DFT results

r2SCAN+rVV10 run on CoMnS2 (I-42d, No. 122) finished: net magnetic moment = 0.50 μB per atom
PBE run on four-layer hexagonal barium ruthenate finished: net magnetic moment = 0.00 μB per atom [lab value: BaRuO3 (3C cubic perovskite, Pm-3m): saturation moment per atom = 0.16 μB]
r2SCAN run on FeMnSn (P4/nmm, No. 129) finished: net magnetic moment = 2.24 μB per atom
r2SCAN+U run on FeLi2Lu2O5 (P2_1/m, No. 11) finished: net magnetic moment = 0.00 μB per atom
r2SCAN run on AlLaNi (P-62m, No. 189) finished: net magnetic moment = 0.00 μB per atom
r2SCAN run on YPt3Ga2 (P6/mmm) finished: net magnetic moment = 0.00 μB per atom
r2SCAN run on BU (R-3m, No. 166) finished: net magnetic moment = 0.00 μB per atom
optB86b-vdW run on In3SbSe3 (R3m) finished: net magnetic moment = 0.00 μB per atom
r2SCAN run on Ga2Pd3TeZr3 (P3m1, No. 156) finished: net magnetic moment = 0.00 μB per atom
r2SCAN+rVV10 run on RbPbCl3 (Cmcm) finished: net magnetic moment = 0.00 μB per atom
PBE+U run on BaFeO3 (R3m, No. 160) finished: net magnetic moment = 0.30 μB per atom [lab value: BaFeO3 (cubic perovskite, Pm-3m): saturation moment per atom = 0.7 μB (powder, in a saturating field, magnetisation)]
r2SCAN+U run on Cr3O4Ti (Cmmm, No. 65) (remark: the magnetic order is undecided) finished: net magnetic moment = 0.25 μB per atom
r2SCAN run on ClCuHO (P2_1/c, No. 14) finished: net magnetic moment = 0.00 μB per atom
r2SCAN+D4 run on selenium oxybromide (P2_1/c, No. 14) finished: net magnetic moment = 0.00 μB per atom
PBE run on La3Pt4 (I-43d, No. 220) finished: net magnetic moment = 0.00 μB per atom
PBE run on BiInPt2Zr2 (I-42d, No. 122) finished: net magnetic moment = 0.00 μB per atom
r2SCAN+U run on CuMnO6Te (C2, No. 5) finished: net magnetic moment = 0.22 μB per atom
HSE06 run on CdO4V2 (I4_1/a, No. 88) finished: net magnetic moment = 0.00 μB per atom
PBE+U run on LiMnO12Re3 (Pm, No. 6) finished: net magnetic moment = 0.00 μB per atom
r2SCAN run on CuO8W2Y (P-1, No. 2) finished: net magnetic moment = 0.00 μB per atom
PBE run on C2CrLiN4 (Pnnm, No. 58) finished: net magnetic moment = 0.00 μB per atom
r2SCAN+rVV10 run on ordered HgI0.5Br1.5 (Pmc2_1, No. 26) finished: net magnetic moment = 0.00 μB per atom
r2SCAN run on Ba2I2O (Ibam, No. 72) finished: net magnetic moment = 0.00 μB per atom
r2SCAN run on Bi2Pt3Sn2 (P6_3/mmc, No. 194) finished: net magnetic moment = 0.00 μB per atom
r2SCAN+U run on Cs2FeO3 (C2/c, No. 15) finished: net magnetic moment = 0.00 μB per atom
r2SCAN+rVV10 run on F8GeHf (P4_2/m, No. 84) finished: net magnetic moment = 0.00 μB per atom
r2SCAN+D4 run on ClH4OP (P1, No. 1) finished: net magnetic moment = 0.00 μB per atom
r2SCAN run on Ac2RaS4 (I-42d, No. 122) finished: net magnetic moment = 0.00 μB per atom
PBE run on F6GaLiRb2 (R-3m, No. 166) finished: net magnetic moment = 0.00 μB per atom
r2SCAN run on Bi2FeSe4 (C2/m, No. 12) finished: net magnetic moment = 0.00 μB per atom
r2SCAN+rVV10 run on CsKBe2O3 (Cm) finished: net magnetic moment = 0.00 μB per atom
r2SCAN+D4 run on As3F6SbSe4 (P2_1/m, No. 11) finished: net magnetic moment = 0.00 μB per atom